compound, space group, experimental value, method, remark, volume [Å³/atom]
NbV₃As₄Te₄, #5, -, PET-OMat-S (machine-learned potential), -, 19.6
SrMg₂AuGa, #107, -, r2SCAN meta-GGA, -, 23.9
WAlO4, P-3m1, WAlO4 (C2/m): volume = 9.78 Å³/atom (diffraction), PET-OMat-S (machine-learned potential), -, 16.1
Ca₄In₂O, #141, -, MACE-MPA-0 (machine-learned potential), -, 24.8
Ca₂LaIr, #62, -, PET-MAD-S 1.6 (machine-learned potential), -, 30.0
MgSn₃PbSe₅, #8, -, DFT (PBEsol), -, 25.8
MgHgZn2TeSe3, Cm, -, HSE06 hybrid DFT, -, 26.8
Li₂WPd₉, #123, -, HISS, -, 14.7
Cu₄PdO₈, #216, -, r2SCAN meta-GGA, -, 11.1
CoPd, #51, -, MEAM (force field), -, 12.9
Ga₂SeSTe, #9, -, DFT (PBEsol), -, 26.6
Mg₈RhAu₃, #12, -, r2SCAN meta-GGA, -, 18.1
CaAgGa3, Fmm2, -, DFT (PBEsol), -, 19.7
Sr₂Ca₂S₃O, #44, -, r2SCAN meta-GGA, -, 23.2
In₃Se₂S₂, #12, -, r2SCAN meta-GGA, -, 24.0
Nb2Ni, P4/nmm, -, HISS, -, 15.3
SrAgTeBr, #129, -, PET-OMAD-S (machine-learned potential), -, 26.9
MnCoAl, #129, -, HSE06 hybrid DFT, doubtful: the cell isn't fully relaxed, 12.7
Hf2Zr2C2SO, P2/m, -, SevenNet-l3i5 (machine-learned potential), -, 14.0
YScC₃N₆, #8, -, BLYP, -, 12.6
YZr₃, #194, -, r2SCAN meta-GGA, -, 25.4
SnPtTe₂S₂, #2, -, DFT-LDA, -, 23.3
Cd4HgSeTe4, Cm, -, r2SCAN meta-GGA, -, 33.9
SbAsO3, P21/c, volume = 16.22 Å³/atom (diffraction), rVV10, -, 16.4